MACE-MPA-0 (machine-learned potential) gives ZnTiTeO₆ (No. 8) a volume of 12.3 Å³ per atom.
LDA gives Fe5Ni3 (Cmmm) (-1.2% biaxial strain in the (100) plane) a net moment of 1.01 μB per atom. In experiments on unstrained Fe0.625Ni0.375 (alloy), the saturation moment per atom is 1.914 μB (2 K, mean moment, mainly fcc).
HSE06 predicts that a freestanding sheet of ordered W₀.₅Mo₀.₅S₂ (uniaxially strained in-plane by -0.75%, normal to a shortest lattice vector) has a computed smallest direct gap of 2.243 eV.
r²SCAN predicts that gamma-TiCu (P4/nmm) has a density of states within about 0.2 eV of the Fermi level of 0.566 states/eV per atom and a mean Fermi velocity of 4.012 10⁵ m/s.
PBEsol gives La4Ni3O10 (I4/mmm) a lattice constant a of 3.800 Å, a lattice constant c of 27.44 Å, a density of 7.477 g/cm³, a mean distance to the nearest neighbour of 2.064 Å, a shortest distance from O to its first shell of neighbours of 1.900 Å and a longest distance from O to its first shell of neighbours of 2.069 Å. Experiment gives it a = 3.843, c = 27.942 Å (single crystal, 301.15 K, single-crystal X-ray diffraction). Experiment gives La4Ni3O10 (Fmmm) a density of 7.16 g/cm³ (powder, 298 K, from literature cell parameters, X-ray density).
PBE gives Ta₃VO₁₀ (No. 6) (using the Ta₃NbO₁₀ cell parameters) (remark: doubtful) a mean electron mass of 0.95 electron masses.
rVV10 gives a freestanding sheet of In₃AlGa₂Se₆ (both in-plane lattice constants changed by +4.8%) (remark: doubtful) an ionization potential of 5.92 eV.
PBEsol gives γ-iron (remark: not the ground state; doubtful) a bulk modulus of 321 GPa. When it is measured, the bulk modulus is 127 GPa (fcc, zero-pressure value from linear pressure fit, synchrotron X-ray diffraction).